Simulation summary

Within r²SCAN, YLiAu4 (space group #160) is found to have a V/N of 18.3 Å^3/atom.
KF2H (space group #194) was studied in r²SCAN, where its V/N equals 17.0 Å^3/atom. Experimentally, KF2H (I4/mcm) has a volume of 13.68 Å³/atom (diffraction).
Within PET-OMat-S (machine-learned potential), Mg4ZnCd3In4 (space group #215) is found to have a V/N of 25.0 Å^3/atom.
Within PET-MAD-S 1.6 (machine-learned potential), BaCaCdAs2 (space group Cmc21) is found to have a V/N of 28.4 Å^3/atom.